First-principles data

Task: estimate the HSE06 result for the (10-10) surface plane of Y3AuAl3Si2 (P-62m) (film thickness 17.9 Å).
Answer: E_vac − EF 2.8 eV

Q: What does vdW-DF3-opt1 give for a (101) thin film of Mg5Zr4 (approximately 8 Å in thickness, {103}-oriented in the parent tetragonal frame, indium in place of the outermost magnesium)?
A: The DOS within ~0.2 eV of EF is 0.869 states/eV per atom.

Task: estimate the r2SCAN result for calcium on the barium site (Ca_{Ba}) in BaSi2 (P6/mmm) (substitution level 1/12).
Answer: substitution energy E_sub 0.5 eV

Task: estimate the r2SCAN+D3(BJ) result for a neutral Sn-on-Cu antisite in CuInSn2 (P4/mmm) (32-atom cell, from the pure elements).
Answer: defect formation energy 1.0 eV

Task: estimate the r2SCAN result for CaZnIn (P-62m).
Answer: unit-cell edge length a 7.333 Å, unit-cell parameter c 4.621 Å, crystallographic density Dx 5.100 g/cm³, mean NN distance 2.975 Å and shortest interatomic distance d_min 2.876 Å

Task: estimate the MACE-MPA-0 (machine-learned potential) result for CrFePt6 (P4/mmm).
Answer: volume per atom 15 A^3/atom

Q: What does HSE06 give for BaRu2O6 (P-31m)?
A: The calculated bandgap energy is 0.0 eV.

Task: estimate the HSE12s result for a neutral germanium vacancy (V_{Ge}) (site 3 of 6) in Sn3Ge7Si2 (C2) (36-atom simulation cell).
Answer: DOS within ~0.4 eV of EF 0.147 states/eV per atom

Q: What does r2SCAN+SOC give for the (1 1 0) surface plane of Pd4Te (P-421c) (film thickness 11.4 Å) (remark: doubtful: it includes the strain energy of another functional's geometry)?
A: The surface energy per unit area is 0.9 J m-2.

Q: What does HSE06 give for the (100) surface of Ti3Ru (Immm) (9.2 Å film)?
A: The calculated bandgap energy is 0.0 eV.

Q: What does r2SCAN give for tellurium on the antimony site (Te_{Sb}) in ordered YAs0.75Sb0.25 (Cmmm) (substitution level 1/4)?
A: The DOS within ~0.4 eV of EF is 0.117 states/eV per atom.

Task: estimate the mBEEF result for titanium on the scandium site (Ti_{Sc}) in Sc2V2O7 (C2/m) (substitution level 1/6).
Answer: M_tot per cell 7.001 μB and maximum site-projected spin moment 1.306 μB

Q: What does r2SCAN give for Sr5Ge3 (I4/mcm)?
A: The unit-cell edge length a is 8.153 Å and the unit-cell parameter c is 15.82 Å.
Experimentally, it has a = 8.134, c = 15.771 Å (298 K, diffraction).

Task: estimate the HSE06 result for Zr2TiGeO8 (Cmmm).
Answer: calculated minimum vertical band gap 3.343 eV

Q: What does r2SCAN give for TlInF3 (I4/mmm)?
A: The calculated minimum vertical band gap is 3.780 eV.

Task: estimate the r2SCAN result for ordered Ti5Ge1.5Si1.5 (Amm2).
Answer: unit-cell edge length a 5.155 Å, lattice constant b 12.98 Å and unit-cell parameter c 7.497 Å

Q: What does LDA give for MoGe5N8 (Pm) (mid pair) (remark: doubtful: the moment doesn't fit the electron count, so bands are partly filled on this k-mesh)?
A: The M_tot per cell is 1.393 μB and the maximum site-projected spin moment is 1.233 μB.

Task: estimate the r2SCAN result for ZrTi3Ta4Ge4 (Amm2).
Answer: ΔEf -0.6 eV per atom

Task: estimate the rev-vdW-DF2 result for Sb2Te3Se2 (Cm) (remark: doubtful).
Answer: mean NN distance 2.840 Å, unit-cell edge length a 14.34 Å, unit-cell parameter c 8.630 Å, β angle of the conventional unit cell 112.7 deg, average distance d_avg from Te to the 2 nearest atoms 2.899 Å and average distance d_avg from Se to the 2 nearest atoms 2.799 Å

Q: What does PBEsol give for CuBiS2 (Fdd2)?
A: The unit-cell edge length a is 7.616 Å, the lattice constant b is 9.664 Å, the unit-cell parameter c is 9.204 Å, the crystallographic density Dx is 6.601 g/cm³, the mean NN distance is 2.358 Å and the shortest interatomic distance d_min is 2.265 Å.
As measured, CuBiS2 (emplectite, Pnma) has a density of 6.38 g/cm³ (298 K).

Task: estimate the r2SCAN+D3(BJ) result for Sb6Se6TeS2 (Cm).
Answer: calculated bandgap energy 0.3 eV

Task: estimate the r2SCAN+rVV10 result for the (0 0 1) surface plane of NaP (P212121) (film thickness 15.1 Å).
Answer: valence band maximum below the vacuum level 2.6 eV

Task: estimate the PBEsol result for wolframite NiWO4 (remark: not the ground state).
Answer: volume per atom 10 A^3/atom
Experiment gives it a volume of 10.65 Å³/atom (diffraction).

Task: estimate the r2SCAN result for I substituting for Te in CdTe (P42/mnm) (1 in 16).
Answer: unit-cell edge length a 8.055 Å, unit-cell parameter c 4.659 Å, ⟨dNN⟩ (dopant site, 4-fold coordination) 3.106 Å and relative change in volume per atom 1.792 %